Computed values

A15 Ta3Sb, neutral H_i center, antimony-rich, 32 atoms/cell by SevenNet-l3i5 (machine-learned potential) => energy of formation -0.3 eV
211 MAX phase Zr2AlC, B_C center, 1-in-8 replacement by PBEsol => substitutional energy 1.4 eV
zincblende aluminium antimonide by PET-MAD-S 1.6 (machine-learned potential) => volume 30 Å³/atom [measured: volume 28.86 Å³/atom (diffraction)]
Bi2Sb2SeTe5, neutral Bi vacancy in a sheet, 20-atom cell by PBEsol => thickness excluding van der Waals radii 7.405 Å, average nearest-neighbor outward relaxation at the defect site -0.016 Å, maximum host-atom displacement 1.707 Å
NbWS3Se (space group P3m1) by r2SCAN (remark: doubtful) => DOS near EF (about ±0.4 eV) 0.372 states/eV per atom
B20 cobalt monogermanide, As_Ge center, 1-in-16 replacement by PET-OMAD-S (machine-learned potential) => substitutional energy 0.4 eV
Cd6S5Te (space group P3m1, no. 156), neutral Va_Cd center (site 3 of 6), 36-atom supercell, referenced to the pure elements by MACE-MPA-0+D3(BJ) (machine-learned potential) => energy of formation 3.0 eV
In5P2Sb3 (space group Imm2, no. 44) by PBEsol => ΔHf -0.1 eV atom⁻¹
Mg2Be4P3N (space group Cm, no. 8) by HSE06@PBE => calculated direct band gap 1.255 eV
InAlAsP (space group Pmn2_1, no. 31) by PBE => highest phonon frequency at q = 0 for the cell used in the calculation 405.1 cm^-1
CuBS2 (space group I-42d, no. 122) by PBE (remark: doubtful: it includes the strain energy of another functional's geometry) => ΔHf -0.3 eV atom⁻¹
Al2GeSiO7 (space group Cm, no. 8), F_O center (site 5 of 5), x_F = 14.3% by PBEsol (remark: doubtful: differences from other cells or methods may come from unequal k-meshes, smearings or other settings) => largest local spin magnetic moment μ_spin 0.116 Bohr magnetons
CrCS (space group Pmn2_1, no. 31), neutral Va_C center, calculated in a cell of 24 atoms by PBEsol => DOS near EF (about ±0.4 eV) 0.660 states/eV per atom
2H β-gallium monoselenide by PBE+D3(BJ) => lattice parameter a 3.767 Å, c-axis length 15.90 Å, density 5.055 g/cm³, mean nearest-neighbor separation 2.458 Å, mean spacing of neighbouring layers 7.950 Å [measured: a = 3.755 Å (β (GaS type), β assignment uncertain), density 5.03 g/cm³ (hexagonal)]
zircon-type yttrium orthoarsenate (110), 7.5 Å thin film by HSE06@PBE => calculated direct band gap 5.488 eV
Sb4SeTe5, neutral Se-on-Te antisite (site 2 of 3) in a sheet, 20-atom cell, from the pure elements by r2SCAN (remark: doubtful: it includes the strain energy of another functional's geometry) => energy of formation -0.1 eV